DFT-r2SCAN gives hexagonal close-packed Pd a volume of 15.0 Å³/atom. As measured, Pd (Fm-3m) has a volume of 14.75 Å³/atom (diffraction). PET-MAD-S 1.6 (machine-learned potential) gives NbRuN₂ (No. 123) (under 3 GPa pressure) a lowest optical phonon at the zone centre (negative if imaginary) of -218.9 cm⁻¹.